Calculated properties

Formula  Space group  Case  Theory  Remark  Result  measured
In$_2$GaP$_2$As  #44  (010) surface, 18.4 Å slab  PBE  doubtful: it includes the strain energy of another functional's geometry  surface energy σ 0.62 J m-2  -
D022 VAl$_3$  -  (100) surface, 9.4 Å slab  vdW-DF  -  density of states N(E) averaged over approximately E$_F$ ± 0.2 eV 0.632 states/eV per atom  -
MgO$_2$  #166  (11$\bar{2}$0) surface, 4.8 Å slab  HSE06@PBE  -  calculated lowest direct bandgap 3.724 eV  MgO2 (Pa-3): optical gap = 4.41 eV (nanostructure, UV-Vis absorption)
GaS  #166  sheet, 1 monolayer  PBEsol+D3(BJ)  -  conduction band minimum below the vacuum level 3.65 eV  -